[r2SCANh] HgIn2Se4 in I-4: lattice constant a = 5.933 Å, lattice constant c = 11.641 Å; vs measured: a = 5.764, c = 11.8 Å
[AM05] beta-Nb3Br8 (remark: it relaxed far from the starting structure): lattice constant a = 7.059 Å, lattice constant c = 48.740 Å; vs measured: a = 7.08, c = 38.975 Å (β)
[revPBE] orthorhombic PbTlI3 in #63: lattice constant a = 4.798 Å, lattice constant b = 16.089 Å, lattice constant c = 12.254 Å; vs measured: a = 4.622, b = 14.871, c = 11.814 Å (295 K, powder X-ray diffraction, on the paper's own axes)
[r2SCAN+D3] monoclinic V4Ba2Te3O18 in #15: lattice constant a = 19.750 Å, lattice constant b = 5.581 Å, lattice constant c = 14.756 Å, cell angle β = 98.99 degrees
[optB88-vdW] cubic Rh3Sc in #221: lattice constant a = 3.920 Å; vs measured: a = 3.903 Å (polycrystal)
[HSE06+D3] α-P4S3: lattice constant a = 10.188 Å, lattice constant b = 9.338 Å, lattice constant c = 13.341 Å; vs measured: a = 10.456, b = 9.548, c = 13.625 Å (diffraction, on the paper's own axes)
[SCAN] delta-YH2: lattice constant a = 5.196 Å; vs measured: a = 5.205 Å
[HSEsol] orthorhombic ZnErCsSe3 in #63: lattice constant a = 4.086 Å, lattice constant b = 15.815 Å, lattice constant c = 10.760 Å; vs measured: a = 4.117, b = 15.816, c = 10.857 Å (153 K, diffraction, on the paper's own axes)
[BLYP] monoclinic H3PO4 in #14 (remark: it relaxed far from the starting structure): lattice constant a = 6.125 Å, lattice constant b = 4.894 Å, lattice constant c = 19.937 Å, cell angle β = 89.00 degrees
[r2SCAN+D4] orthorhombic BaNaP3O9 in #19: lattice constant a = 5.719 Å, lattice constant b = 11.040 Å, lattice constant c = 12.254 Å; vs measured: a = 5.785, b = 11.055, c = 12.278 Å (diffraction, on the paper's own axes)
[r2SCAN+rVV10] Li in Im-3m: lattice constant a = 3.474 Å; vs measured: a = 3.51 Å (298 K)
[HSE06+D3] tetragonal Cu2CaBa2Tl2O8 in #139: lattice constant a = 3.825 Å, lattice constant c = 29.489 Å; vs measured: a = 3.85 Å